Formula	Space group	System	experiment	Theory	Remark	Result
trigonal NbAlN2	No. 156	lattice fixed to that of WAlN2	-	r2SCAN	-	mean nearest-neighbour distance 1.889 Å; average nearest-neighbor distance at the 4-coordinate Nb site 2.086 Å
B3 BeTe	-	-	a = 5.622 Å, density 5.09 g/cm³	PBEsol	-	cell length a 5.612 Å; density 5.134 g/cm^3; mean nearest-neighbour distance 2.430 Å; shortest Te–neighbor distance in the first coordination shell 2.430 Å; longest Te–neighbour distance in the first coordination sphere 2.430 Å
cubic Ag3Pt	No. 221	-	-	EAM (force field)	-	mixing energy relative to Pt and Ag in the Fm-3m structure 239.8 meV atom⁻¹
cubic BN	No. 216	+3% biaxial strain in (110), no Poisson relaxation	-	mBJ	-	reciprocal of the direction-averaged inverse hole effective mass 0.577 m₀
tetragonal SnSi5	No. 119	+3% biaxial strain in (001), no Poisson relaxation	-	GFN1-xTB (tight binding)	-	E(ε) − E(0) 20.87 meV atom⁻¹; mean biaxial stress (tension positive) 4.342 GPa
rhombohedral BaTiO3	-	-	volume 12.84 Å³/atom (diffraction)	PBE	-	atomic volume 13.4 A^3/atom
TlSe-type TlInSe2	-	-	-	SCAN	doubtful: it includes the strain energy of another functional's geometry	formation energy per atom -0.60 eV per atom
NaCl-type ScP	-	-	-	PBEsol	-	density of states N(E) averaged over approximately EF ± 0.2 eV 0.131 states/eV per atom; polycrystalline shear modulus in the Voigt-Reuss-Hill approximation 67.26 GPa; E_VRH 166.1 GPa; elastic stiffness constant C11 241.7 GPa; elastic stiffness constant C12 35.92 GPa; elastic stiffness constant C44 50.27 GPa
trigonal HfMoC	No. 156	-	-	PET-OMAD-S (machine-learned potential)	without LO-TO splitting	highest Γ-point phonon frequency 634 1/cm
tetragonal IrCuAl2	No. 123	-	-	PBEsol	-	density of states N(E) averaged over approximately EF ± 0.2 eV 0.268 states/eV per atom; mean Fermi speed 7.135 10⁵ m/s; polycrystalline shear modulus in the Voigt-Reuss-Hill approximation 82.59 GPa; E_VRH 215.1 GPa; elastic stiffness constant C11 266.6 GPa; elastic stiffness constant C12 134.6 GPa
Ga2PSb	P-4m2	-	-	LDA	-	atomic volume 23.6 A^3/atom
Y2B	R-3m	-	-	LDA	-	density of states N(E) averaged over approximately EF ± 0.2 eV 1.745 states/eV per atom; mean Fermi speed 1.875 10⁵ m/s; direction-averaged ωp 3.193 eV; basal-plane Drude plasma energy ħω_p 3.465 eV; ħω_p,c 2.565 eV; ρ × λ (directional average) 10.92 10⁻¹⁶ Ω m²
L12 AuCu3	No. 221	-	volume 13.08 Å³/atom (diffraction)	PET-OMAD-S (machine-learned potential)	-	atomic volume 12.8 A^3/atom
hexagonal TaVN2	No. 187	-	-	PBEsol	without LO-TO splitting	highest Γ-point phonon frequency 652 1/cm
orthorhombic TiNbCN	No. 25	-	-	TPSS	-	density of states N(E) averaged over approximately EF ± 0.2 eV 0.761 states/eV per atom; mean Fermi speed 2.559 10⁵ m/s
trigonal WSi3C4	No. 156	-	-	PET-OMAD-S (machine-learned potential)	-	formation energy per atom 0.03 eV per atom